a (112̄0)-oriented AlYO₃ surface in P3m1 (5.0 Å thick film) was studied in PBEsol, where its mean distance to the nearest neighbour equals 1.844 Å, its distance between the film's outermost nuclei equals 5.205 Å and its shortest distance between two atoms equals 1.696 Å. A neutral lithium-on-sodium antisite in Na₄Li₂MnCl₈ in I4/mmm (30-atom supercell) was studied in r2SCANh, where its calculated widest gap near the Fermi level equals 5.199 eV, its calculated gap between filled and empty levels equals 5.199 eV, its net spin moment of the cell equals 10 μB and its largest spin moment on one atom equals 4.503 μB. Within SCAN, the (100) surface of Cd2Sn3O8 in C2/m (10.6 Å film) is found to have an ionization energy of 6.59 eV. aluminum antimonide (AlSb) in F4̄3m was studied in PBE, where its highest zone-centre vibration of the computed cell equals 328.1 cm⁻¹. The (10-11) surface of OsPt4 in R-3m (9.5 Å film) was studied in r2SCAN, where its density of states within about 0.2 eV of the Fermi level equals 1.190 states/eV per atom. Within r2SCAN, a (010)-oriented Pt2Mo-type VNi₂ surface (7.1 Å thick film) (remark: doubtful: it includes the strain energy of another functional's geometry) is found to have a surface energy of 3.15 J/m2. Within PBEsol, calcium cyanamide (CaCN₂) in C2/m is found to have a static dielectric constant of 8.1. Iron replacing tungsten in ordered W₀.₅Mo₀.₅STe in P3m1 (1 in every 4 substituted) was studied in HSE06, where its calculated gap between filled and empty levels equals 0.156 eV, its net spin moment of the cell equals 2 μB and its largest spin moment on one atom equals 3.140 μB. Within r2SCAN, Ga substituting for Ru in CaLa2RuO6 in R-3 (1 in 4) is found to have a lattice constant a of 5.901 Å, a lattice constant c of 13.63 Å, a mean distance from the doped site to its 6 nearest neighbours of 2.007 Å and a change in volume per atom of -0.218 %. a (112̄0)-oriented ordered Cd₀.₅Zn₀.₅S surface in P3m1 (3.9 Å thick film) was studied in HSE06@PBE, where its calculated band gap equals 3.73 eV. Ta4C3N in Fmm2 was studied in PBE (remark: doubtful: it includes the strain energy of another functional's geometry), where its energy of mixing from TaC and TaN in the P-6m2 structure equals -22.62 meV/atom. The neutral oxygen interstitial in ordered Sc₀.₇₅Al₀.₂₅N in Pm3̄m (32-atom host supercell, chemical potentials taken from the elemental phases) was studied in PBEsol, where its formation energy equals 0.96 eV. The (0001) surface of Li3Ag in P63/mmc (11.6 Å film) was studied in PW91, where its density of states within about 0.2 eV of the Fermi level equals 0.500 states/eV per atom. A neutral vacant silicon site (site 1 of 4) in Si₄CGe₃ in Cm (32-atom host supercell, chemical potentials taken from the elemental phases) was studied in LDA (remark: doubtful: it relaxed to a cell whose proportions differ from the given one's by over 8%), where its formation energy equals 1.30 eV. Phosphorus replacing sulfur in a sheet of WSSe (1 in every 12 substituted) was studied in PBE (remark: doubtful), where its electron affinity equals 5.43 eV. The (100) surface of HfSnO4 in Cmmm (10.1 Å film) was studied in r2SCAN, where its mean distance to the nearest neighbour equals 2.016 Å, its distance between the film's outermost nuclei equals 9.314 Å and its shortest distance between two atoms equals 1.957 Å. Ruddlesden-Popper barium orthostannate was studied in HSE06@PBE, where its calculated smallest direct gap equals 4.675 eV. a (100)-oriented R-niobium(V) oxide surface (12.9 Å thick film) was studied in HSE06@PBE, where its ionization energy equals 7.00 eV. In experiments on Nb2O5 (phase not stated), the ionisation energy is 7.79 eV. a (100)-oriented In₂GaP₃ surface in Imm2 (4.0 Å thick film) was studied in GLLB-SC, where its calculated band gap equals 3.08 eV. Within PBE, calcium replacing strontium in Sr₂HfO₄ in Pbam (1 in every 8 substituted) is found to have a calculated widest gap near the Fermi level of 3.499 eV and a calculated gap between filled and empty levels of 3.499 eV. Within PET-OMat-S+D3(BJ) (machine-learned potential), a neutral Sb vacancy (8-fold site) in CdZrSb2 in P3m1 (36-atom cell, from the pure elements) is found to have a formation energy of 1.29 eV. Nitrogen at a substitutional site in cubic diamond (carbon) (1 in every 54 substituted) was studied in GFN1-xTB (tight binding), where its calculated widest gap near the Fermi level equals 5.795 eV and its calculated gap between filled and empty levels equals 0.000 eV. In experiments on undoped C (diamond, Fd-3m), the band gap is 5.47 eV. Within PET-OMat-S (machine-learned potential), In substituting for Sn in Au5Sn in R32 (1 in 4) is found to have a substitution energy of -0.23 eV. Within PBEsol, Si₃CSn₂ in Imm2 is found to have a formation energy of 0.44 eV/atom.